{"compound": "CuAu-I ordered GaInAs2", "space_group": "P-4m2", "method": "DFT (PBEsol)", "crystal density [g/cc]": 5.468, "⟨dNN⟩ [Å]": 2.513, "cell length a [Å]": 4.146, "unit cell dimension c [Å]": 5.906, "avg. NN distance at the As site (4 neighbors) [Å]": 2.547}
{"compound": "GeSi₇", "space_group": "I-42m, No. 121", "method": "PET-MAD-S 1.6 (machine-learned potential)", "stiffness matrix element C44 [GPa]": 66.83, "isotropic Poisson ratio (VRH)": 0.237, "empirically predicted hardness HV [GPa]": 8.164, "aggregate compressional wave velocity VP [km s⁻¹]": 7.581, "S-wave velocity of the polycrystalline material [km s⁻¹]": 4.450, "Debye temperature from elastic constants [K]": 536.9}
{"compound": "AuCu₃Ge₄", "space_group": "P2/m, No. 10", "system": "at the lattice parameters of AuCu₃Sn₄", "method": "PW91", "calculated band-gap energy [eV]": 0.00}
{"compound": "L1₀-ordered AuAg", "system": "uniaxially strained by +3% along [100]", "method": "MACE-MPA-0 (machine-learned potential)", "cell volume per atom [Å³ per atom]": 18.1}
{"compound": "SnSe", "system": "two-dimensional crystal, at the lattice parameters of GeSe", "method": "PW91", "E_vac − E_VBM [eV]": 4.12}
{"compound": "InGa4N5", "space_group": "R3m", "method": "PET-OMat-S (machine-learned potential)", "G_Hill [GPa]": 90.98, "Hill Young's modulus EH [GPa]": 227.3, "stiffness matrix element C11 [GPa]": 289.5, "stiffness matrix element C12 [GPa]": 84.81, "stiffness matrix element C13 [GPa]": 68.83, "stiffness matrix element C33 [GPa]": 337.1}
{"compound": "Ba₂TiOF₆", "space_group": "Cc, No. 9", "system": "uniaxially strained by +1.5% along [010]", "expt.": "unstrained Ba2TiOF6 (Cc): volume 15.49 Å³/atom (diffraction)", "method": "DFT (PBEsol)", "cell volume per atom [Å³ per atom]": 15.3}
{"compound": "WMoS2Se2", "space_group": "P-6m2", "expt.": "WMoS2Se2 (alloy, P63/mmc): optical gap 1.74 eV (nanostructure, UV-Vis absorbance)", "method": "HSE06@PBE", "calculated band-gap energy [eV]": 1.16}
{"compound": "HfZr2TiO8", "space_group": "C222", "method": "TPSS", "remark": "doubtful: it includes the strain energy of another functional's geometry", "heat of formation [eV atom⁻¹]": -3.39}
{"compound": "TiRuO₄", "space_group": "P2₁/c, No. 14", "method": "MACE-MPA-0 (machine-learned potential)", "G_Hill [GPa]": 97.75, "Hill Young's modulus EH [GPa]": 259.0, "isotropic Poisson ratio (VRH)": 0.325, "aggregate compressional wave velocity VP [km s⁻¹]": 7.990, "S-wave velocity of the polycrystalline material [km s⁻¹]": 4.071, "Debye temperature from elastic constants [K]": 630.6}
{"compound": "Ba₄HfO₆", "space_group": "R-3c, No. 167", "system": "uniaxially strained by +1% along [0001]", "method": "DFT (PBE)", "calculated band-gap energy [eV]": 3.07}
{"compound": "In3P2As", "space_group": "C222", "method": "DFT (PBE)", "cell volume per atom [Å³ per atom]": 27.5}
{"compound": "YHg", "space_group": "Pm-3m", "method": "DFT (r2SCAN)", "heat of formation [eV atom⁻¹]": -0.61}
{"compound": "cubic CsPbCl3", "space_group": "Pm-3m", "system": "+1.6% biaxial strain in the (001) plane", "method": "SevenNet-0 (machine-learned potential)", "remark": "without LO-TO splitting", "highest Γ-point phonon frequency [cm-1]": 107}
{"compound": "cubic Rb₃Bi", "system": "uniaxially strained by +1.5% along [111]", "method": "SCAN", "energy difference ΔE with respect to the unstrained lattice [meV/atom]": 0.771, "σ_uniaxial (tensile > 0) [GPa]": 0.370}
{"compound": "ZrSnCl6", "space_group": "P-31m", "method": "DFT (r2SCAN)", "remark": "doubtful: it includes the strain energy of another functional's geometry", "heat of formation [eV atom⁻¹]": -1.67}
{"compound": "beta-Hg₂MoO₄", "space_group": "P2₁/c, No. 14", "method": "DFT (LDA)", "calculated minimum direct energy gap [eV]": 1.818}
{"compound": "BaCaSn2O6", "space_group": "P4/mmm", "method": "DFT (r2SCAN)", "heat of formation [eV atom⁻¹]": -2.43}
{"compound": "SnSiO₄", "space_group": "P-42₁m, No. 113", "method": "rigid-ion Morse (force field)", "cell volume per atom [Å³ per atom]": 10.1}
{"compound": "Pb3S2Se", "space_group": "I4/mmm", "method": "DFT (PBEsol)", "cell volume per atom [Å³ per atom]": 26.6}
{"compound": "Co₂Ni₂PbGe", "space_group": "P3m1, No. 156", "system": "at 10 GPa", "method": "DFT (PBEsol)", "cell length a [Å]": 3.980, "unit cell dimension c [Å]": 5.349, "crystal density [g/cc]": 11.65, "⟨dNN⟩ [Å]": 2.355, "shortest Ge–neighbor distance in the first coordination shell [Å]": 2.250, "maximum distance from Ge to its first-shell neighbors [Å]": 2.422}
{"compound": "CrTiHfN₃", "space_group": "I4mm, No. 107", "method": "DFT (PBEsol)", "cell volume per atom [Å³ per atom]": 10.0}
{"compound": "TiTaS₂Te₂", "system": "two-dimensional crystal, -2% equibiaxial in-plane strain", "method": "DFT (LDA)", "calculated band-gap energy [eV]": 0.00}
{"compound": "GdNi₃Si₂", "space_group": "Imma, No. 74", "method": "PBE+U", "cell volume per atom [Å³ per atom]": 14.2}